Computed values

Within SCAN, Ag5InSn2 (space group Pmm2, No. 25) (at 1 GPa) is found to have a computed E_g of 0.00 eV.
Within PBE+D3(BJ), SnSe2 (space group P63/mmc, No. 194) is found to have a density of electronic states g(E) within roughly 0.2 eV on either side of the Fermi level of 0.413 states/eV per atom and an E − E_1T of 196.3 meV atom⁻¹.
Within PBE, Nb4Ni4Si7 (space group I4/mmm, No. 139) is found to have a net magnetization of 0.00 μB/atom.
CdSnO2 (space group P4/nmm, No. 129) was studied in r2SCAN, where its V/N equals 19.9 A^3/atom.
Experimentally, BaMnSb2 (I4/mmm) has a volume of 31.22 Å³/atom (diffraction). BaMnSb2 (space group I4/mmm, No. 139) was studied in PBEsol, where its V/N equals 28.7 A^3/atom.
Within PET-OMat-S (machine-learned potential), Ti2Nb4C3 (space group P-3m1, No. 164) is found to have an incompressibility of 179 GPa.
FeNiO2 (space group C2/m, No. 12) was studied in SCAN, where its largest atomic spin magnetic moment equals 3.493 Bohr magnetons.
Within PBEsol, NaScSe2O6 (space group Pnma) (+2.25% shear strain between [010] and [100]) (remark: doubtful: the cell may not be fully relaxed) is found to have an electron effective mass of 3.26 m_e.
IrCo2 (space group P3m1) (-3% biaxial strain in the (0001) plane) was studied in PET-OMat-S (machine-learned potential), where its V/N equals 11.8 A^3/atom.
Within PBEsol, InScO3 (space group R-3c) is found to have a computed E_g of 1.81 eV.
Ti2GeSiO8 (space group C2/m) was studied in LAK, where its E_f equals -2.84 eV per atom.
Within r2SCAN+rVV10, HfZrNbTe6 (space group P3m1, No. 156) is found to have a computed E_g of 0.00 eV.
Within PBE+D3, AlB5Sb6 (space group Amm2, No. 38) is found to have a computed E_g of 0.00 eV.
ReSSe (space group P-3m1, No. 164) (on the lattice of NbSSe) was studied in r2SCAN, where its density of electronic states g(E) within roughly 0.2 eV on either side of the Fermi level equals 0.936 states/eV per atom.
Within PBE, a 2D form of ZrTe2 (+1% uniaxial strain along a shortest lattice vector) is found to have an E_vac − E_F of 4.89 eV.
Within PBE, FeCo3Se8 (space group R-3, No. 148) is found to have a density of electronic states g(E) within roughly 0.4 eV on either side of the Fermi level of 0.509 states/eV per atom, an electron spin polarization in an energy window around E_F of 34.64 % and a largest atomic spin magnetic moment of 0.724 Bohr magnetons.